First-principles data

Calculations on BGa3In2P6 (space group Pmm2, #25) with PET-OMat-S (machine-learned potential) yield an arithmetic mean of the Voigt and Reuss shear moduli of 43.90 GPa, an isotropic Young's modulus in the Voigt–Reuss–Hill (VRH) scheme of 110.7 GPa, a polycrystalline Poisson's ratio ν (Hill average) of 0.261, a Vickers hardness HV from an empirical formula of 6.628 GPa, a vL (polycrystal) of 5.666 km s⁻¹ and a polycrystalline transverse sound velocity of 3.223 km s⁻¹.

Calculations on sodium diselenide (NaSe) (space group R3m, #160) (keeping the NaS lattice) with HSEsol yield a calculated E_gap of 1.22 eV.

Calculations on magnesium metavanadate (MgV2O6) (space group C2/m, #12) with DFT-HSE06 (remark: without LO-TO splitting) yield a highest optical phonon frequency at Γ of 1057 1/cm. In the lab, MgV2O6 (C2/m) shows a highest zone-centre phonon of 925 cm⁻¹ (powder, Raman).

Calculations on KRbS (space group F-43m, #216) with PET-MAD-S 1.6 (machine-learned potential) yield an enthalpy of formation of -1.26 eV/atom.

With CHGNet 0.3.0 (machine-learned potential), we obtain for NbAs (space group I41md) (+2% biaxial strain in the (110) plane) a mean atomic volume of 18.2 Å³ per atom. Experiment gives unstrained NbAs (I41md) a volume of 17.39 Å³/atom (diffraction).

Calculations on NiRh2Sb (space group I4/mmm, #139) with PBEsol+DMFT yield a max. long-lived d moment (PM state) of 0.407 μB, a largest instantaneous d-electron local moment of 1.157 μB and a quasi-particle mass in units of the bare band mass of 1.897.

Calculations on V2ZnN (space group R-3m) (on the lattice of Ti2ZnN) with DFT-r2SCAN yield a N(E) within ~0.2 eV of EF of 0.644 states/eV per atom, an average Fermi velocity of 2.955 10⁵ m/s, a directionally averaged bare plasma frequency of 3.759 eV, a basal-plane Drude plasma energy ħω_p of 3.517 eV, an intraband plasma frequency ωp (E ∥ c) of 4.200 eV and a ρ × λ (directional average) of 12.12 10⁻¹⁶ Ω m².

Calculations on BScSe3 (space group R-3c, #167) with DFT-PBEsol yield an enthalpy of formation of -0.76 eV/atom.

With DFT-HSE06, we obtain for AgBS2 (space group I-42d, #122) a mean atomic volume of 16.1 Å³ per atom.

With HSE06+D3(BJ), we obtain for GaIn3S2Se2 (space group Cm, #8) (pressure: 6 GPa) (remark: without LO-TO splitting) a highest optical phonon frequency at Γ of 320 1/cm.

With HISS+SOC, we obtain for Cu2GeS3TeZn (space group Cm, #8) a mean atomic volume of 20.5 Å³ per atom.

Calculations on C2Nb3Si2V (space group P3m1, #156) with SevenNet-0 (machine-learned potential) yield a K0 of 188 GPa.

Calculations on L12 Ir3Ti with DFT (LDA) (remark: without LO-TO splitting) yield a highest optical phonon frequency at Γ of 219 1/cm.

Calculations on Ag2BaSi2 (space group I4/mmm, #139) with DFT-HSE06 yield a mean atomic volume of 21.8 Å³ per atom.

Calculations on nickel trifluoride (NiF3) (space group Pm-3m, #221) with optB88-vdW yield a calculated E_gap of 0.00 eV.

With r²SCAN+D3(BJ)-ATM, we obtain for strontium carbonate (SrCO3) (space group R3m, #160) a calculated Eg (direct) of 5.385 eV.

Calculations on A15 vanadium-gallium (space group Pm-3n, #223) (shear strain of +5.4% between the [110] and [001] directions) with HISS (remark: doubtful: the cells may differ in a second way, such as a distortion that only some of them made, so their differences needn't come from the stated change) yield a N(E) within ~0.2 eV of EF of 0.719 states/eV per atom, a strain energy Es of -13.43 meV per atom and a shear component of the stress tensor of -0.602 GPa.

Calculations on MoTa5 (space group P-3m1, #164) with DFT-r2SCAN yield a phonon-limited basal-plane resistivity at 300 K of 18.00 μΩ·cm, a phonon contribution to the c-axis resistivity at 300 K of 20.00 μΩ·cm, an electron-phonon coupling parameter of 0.681 and an electron mean free path λ (300 K) of 4.182 nm.

With MEAM (force field), we obtain for wurtzite aluminum nitride (uniaxial strain ε = -2% along [0001]) a mean atomic volume of 10.4 Å³ per atom. Experiment gives unstrained AlN (P63mc) a volume of 10.43 Å³/atom (diffraction).

With DFT (LDA), we obtain for Mg3O4Zn (space group Cmmm, #65) (biaxially strained by +2% in the (001) plane) a mean atomic volume of 9.5 Å³ per atom.

With MACE-MPA-0 (machine-learned potential), we obtain for Ir2NiSi3Ti3 (space group P-62m, #189) an enthalpy of formation of -0.84 eV/atom.

With PET-MAD-S 1.6 (machine-learned potential), we obtain for AsBaIn (space group P3m1, #156) a lowest optical-branch frequency at the BZ center (negative for an imaginary mode) of 90.86 1/cm.

Calculations on Br2ClF4IRb4 (space group Amm2, #38) with PBEsol+D3 (remark: doubtful: it includes the strain energy of another functional's geometry) yield an enthalpy of formation of -1.98 eV/atom.

With DFT-HSE06, we obtain for tetragonal thallium indium ditelluride (space group I4/mcm, #140) (pressure: 1.5 GPa) a calculated Eg (direct) of 0.998 eV.

Calculations on Se4Sn3Te2 (space group P-3m1, #164) with r²SCAN+rVV10 yield an enthalpy of formation of -0.31 eV/atom.

With DFT-r2SCAN, we obtain for F4HgSr (space group P4/mmm, #123) a mean atomic volume of 15.3 Å³ per atom.

With WC, we obtain for MgCd3SeS3 (space group R3m) a mean atomic volume of 25.3 Å³ per atom.

Calculations on Hf3Mg3Ni5Pd (space group Cmm2, #35) with optB88-vdW (remark: doubtful: it includes the strain energy of another functional's geometry) yield an enthalpy of formation of -0.45 eV/atom.

With DFT-r2SCAN, we obtain for IrPt5 (space group P2/m, #10) an a of 3.916 Å, a unit-cell parameter b of 3.914 Å, a lattice parameter c of 6.230 Å, a ρ_calc of 21.39 g cm⁻³, a mean nearest-neighbour distance of 2.757 Å and an average distance d_avg from Ir to the 12 nearest atoms of 2.763 Å.

Calculations on TaZn3 (space group P4/mmm, #123) with DFT-PBEsol (remark: without LO-TO splitting) yield a highest optical phonon frequency at Γ of 211 1/cm.

With PET-MAD-S 1.6 (machine-learned potential), we obtain for TiZnZr2 (space group P4/mmm, #123) an enthalpy of formation of -0.12 eV/atom.

With TASK, we obtain for MgO2Zn (space group Cmmm, #65) (pressure: 1.5 GPa) a calculated E_gap of 3.82 eV. As measured, MgO2Zn (alloy, P63mc) has a band gap of 4.5 eV (film).